DFT results

At the r²SCAN+rVV10 level, cubic Li3N in Fm-3m shows an atomic volume of 8 Å³ per atom. In experiments on Li3N (P6/mmm), the volume is 11.36 Å³/atom (diffraction). According to HSE06, tetragonal LiNbN2 in I41md has a calculated smallest direct band-gap energy Eg,dir of 2.00 eV. According to r2SCAN, K2MoO4 in I-42d has a net spin moment of 0.0 Bohr magnetons per atom. At the r2SCAN level, rhombohedral RbTaF6 in R-3 shows an atomic volume of 16 Å³ per atom. At the r2SCAN level, monoclinic La2ZrS5 in C2/c shows a net spin moment of 0.0 Bohr magnetons per atom. According to HSE06, half-Heusler LiZnAs has a heat of formation of -0.6 eV/atom. According to r²SCAN+rVV10, monoclinic Cs2RaCaI6 in P21/c has a ρ of 4.33 g/cm³, an energy relative to the most stable decomposition products of 47 meV per atom and a cohesive energy of the solid of 3.28 eV/atom. According to r2SCAN, cubic LiZrRuH6 in F-43m has a net spin moment of 0.1 Bohr magnetons per atom. According to r2SCAN, Cs4Rb2Np2O9 in R-3m has an atomic volume of 21 Å³ per atom. According to r2SCAN, hexagonal ZrMnGe in P-62m has a ρ of 7.05 g/cm³, an energy relative to the most stable decomposition products of -105 meV per atom, a cohesive energy of the solid of 4.98 eV/atom and an electronic DOS g(EF) of 0.34 per eV per atom. According to r²SCAN+U, monoclinic ZnCoW2O8 in P2 has a ρ of 7.74 g/cm³ and an energy relative to the most stable decomposition products of 59 meV per atom. At the HSEsol level, rhombohedral CsLaS2 in R-3m shows a net spin moment of 0.0 Bohr magnetons per atom. According to r2SCAN, tetragonal Na2AuBO4 in P42/m has a ρ of 5.72 g/cm³, an energy relative to the most stable decomposition products of 107 meV per atom and a cohesive energy of the solid of 4.45 eV/atom. At the r2SCAN level, cubic Mg3ZnS4 in P-43m shows a net spin moment of 0.0 Bohr magnetons per atom. According to r²SCAN+rVV10, rhombohedral NaMn2Cd2P3 in R3m has an atomic volume of 21 Å³ per atom. At the r2SCAN level, monoclinic Hg2Pt3O8 in C2/m shows a bulk modulus of 129 GPa.